{"compound": "AlB5N6", "space_group": "P-6m2", "system": "pressure: 0.5 GPa", "method": "DFT-LDA", "volume [A^3/atom]": 9.4}
{"compound": "Sn7Si5", "space_group": "Cm", "method": "GFN1-xTB (tight binding)", "volume [A^3/atom]": 28.1}
{"compound": "Ga3AlAs4", "space_group": "Pmm2", "system": "(100)-plane biaxial strain: -1%", "method": "DFT (PBEsol)", "volume [A^3/atom]": 22.4}
{"compound": "SiSn", "space_group": "Amm2", "method": "DFT (PBE)", "volume [A^3/atom]": 27.9}
{"compound": "NdCrTeO6", "space_group": "P-31c", "method": "PBE+U", "volume [A^3/atom]": 13.4}
{"compound": "Ga2AlP2As", "space_group": "P3m1", "system": "uniaxial strain ε = +1% along [1-100]", "method": "DFT (PBE)", "volume [A^3/atom]": 22.2}
{"compound": "NaMgP", "space_group": "P4/nmm", "method": "DFT (PBEsol)", "volume [A^3/atom]": 21.1}
{"compound": "TiCo2", "space_group": "P63/mmc", "method": "DFT (PBEsol)", "volume [A^3/atom]": 11.8, "observed": "TiCo2 (Fd-3m): volume 12.55 Å³/atom (diffraction)"}
{"compound": "TaNbN2", "space_group": "P3m1", "method": "DFT (PBEsol)", "volume [A^3/atom]": 10.4}
{"compound": "A15 trimolybdenum silicide", "space_group": "Pm-3n", "method": "DFT-LDA", "volume [A^3/atom]": 14.1, "observed": "volume 14.61 Å³/atom (diffraction)"}
{"compound": "TaVO5", "space_group": "I4mm", "method": "DFT (PBE)", "volume [A^3/atom]": 17.4, "observed": "TaVO5 (Pnma): volume 16.19 Å³/atom (diffraction)"}
{"compound": "Al4As3Sb", "space_group": "R3m", "system": "(0001)-plane biaxial strain: -2%", "method": "DFT (PBE)", "volume [A^3/atom]": 24.4}
{"compound": "MgZn2O3", "space_group": "Imm2", "system": "(001)-plane biaxial strain: +0.8%", "method": "PET-OMAD-S (machine-learned potential)", "volume [A^3/atom]": 11.9}
{"compound": "Ba2Zr6BCl17", "space_group": "I4/m", "system": "pressure: 0.5 GPa", "method": "MACE-MPA-0+D3(BJ) (machine-learned potential)", "volume [A^3/atom]": 24.8, "observed": "Ba2Zr6BCl17 (I4/m) at ambient pressure: volume 25.01 Å³/atom (diffraction)"}
{"compound": "In2SeS", "space_group": "P21/m", "method": "PBEsol+D3(BJ)", "volume [A^3/atom]": 22.6}
{"compound": "SnPb3S4", "space_group": "Pm-3m", "method": "DFT-LDA", "volume [A^3/atom]": 24.1}
{"compound": "PbSi4C5", "space_group": "R3m", "system": "uniaxial strain ε = -0.5% along [0001]", "method": "DFT (PBE)", "volume [A^3/atom]": 11.9}
{"compound": "LaSc2LuO6", "space_group": "R3", "method": "r2SCAN+D3(BJ)-ATM", "volume [A^3/atom]": 12.9}
{"compound": "lead monotelluride", "space_group": "P63/mmc", "method": "DFT-LDA", "volume [A^3/atom]": 32.7, "observed": "PbTe (Fm-3m): volume 29.18 Å³/atom (diffraction)"}
{"compound": "HgGeSe2", "space_group": "Pmn21", "system": "(001)-plane biaxial strain: -2.4%", "method": "DFT (PBEsol)", "volume [A^3/atom]": 22.8}
{"compound": "TaTi3Si4", "space_group": "Pmmm", "method": "DFT (PBE)", "volume [A^3/atom]": 15.0}
{"compound": "MgCNi3", "space_group": "Pm-3m", "method": "DFT-LDA", "volume [A^3/atom]": 10.4}
{"compound": "CdZnSeTe", "space_group": "R3m", "system": "(10-10)-plane biaxial strain: -2.4%", "method": "MACE-MPA-0 (machine-learned potential)", "volume [A^3/atom]": 29.3}
{"compound": "Pt3NiGe2Si2", "space_group": "Pm", "system": "(001)-plane biaxial strain: +2.4%", "method": "PET-OMat-S (machine-learned potential)", "volume [A^3/atom]": 15.6}
{"compound": "Sn3Ge2C", "space_group": "P3m1", "method": "optB88-vdW", "volume [A^3/atom]": 24.6}
{"compound": "Ba2AgO6I", "space_group": "Fm-3m", "system": "pressure: 3 GPa", "method": "DFT (PBEsol)", "volume [A^3/atom]": 14.5}
{"compound": "In6Se7", "space_group": "P21/m", "system": "-2.25% biaxial strain in the (100) plane", "method": "PET-MAD-S 1.6 (machine-learned potential)", "volume [A^3/atom]": 25.6, "observed": "unstrained In6Se7 (P21): volume 25.55 Å³/atom (diffraction)"}
{"compound": "Ga2PAs", "space_group": "P3m1", "method": "PET-OMat-S (machine-learned potential)", "volume [A^3/atom]": 22.3}
{"compound": "lanthanum monoarsenide", "space_group": "P63/mmc", "system": "initial structure: NiAs type", "method": "DFT (PBE)", "volume [A^3/atom]": 30.7, "observed": "LaAs (Fm-3m): volume 29.09 Å³/atom (diffraction)"}
{"compound": "cubic perovskite rubidium trifluoromanganate", "system": "uniaxial strain ε = +2% along [110]", "method": "CHGNet 0.3.0 (machine-learned potential)", "volume [A^3/atom]": 16.0}
{"compound": "Ti4MoN5", "space_group": "C2/m", "system": "(001)-plane biaxial strain: -3%", "method": "PET-OMAD-S (machine-learned potential)", "volume [A^3/atom]": 9.1}
{"compound": "Ba3PbNb2O9", "space_group": "P63/mmc", "system": "(0001)-plane biaxial strain: -0.5%", "method": "DFT (PBEsol)", "volume [A^3/atom]": 16.4}